Calculated properties

- lithium bismuth fluoride (LiBiF$_4$) (R$\bar{3}$m): PET-MAD-S 1.6+D3(BJ) (machine-learned potential) bulk modulus 52 GPa
- lead titanium tantalum oxide (Pb$_2$TiTaO$_6$) (P4/mmm): MACE-MPA-0 (machine-learned potential) bulk modulus 158 GPa
- TiSn$_2$S$_3$Se$_3$ (P3m1): PET-OMat-S+D3(BJ) (machine-learned potential) bulk modulus 40 GPa
- B20 RuSi: LDA bulk modulus 238 GPa
- Mo-Ru-Co compound Mo$_2$Ru$_3$Co (Cm): SevenNet-l3i5 (machine-learned potential) bulk modulus 276 GPa
- GaInAsBi (R3m): PET-OMAD-S (machine-learned potential) bulk modulus 46 GPa
- Mg-Al compound Mg$_3$Al$_4$ (C2/m): LDA bulk modulus 61 GPa
- fcc Pt: PBE bulk modulus 253 GPa; vs experimental value: bulk modulus = 278 GPa
- Fe-Pd-Pt-Ni compound Fe$_2$PdPtNi$_4$ (Pmm2): EAM (force field) bulk modulus 168 GPa
- Zn$_8$S$_3$Se$_3$Te$_2$ (P3m1): PET-OMat-S (machine-learned potential) bulk modulus 55 GPa
- Zn$_5$HgSTe$_5$ (Cm): Stillinger-Weber (force field) bulk modulus 63 GPa
- TaNbCSi (R3m): PET-OMat-S (machine-learned potential) bulk modulus 186 GPa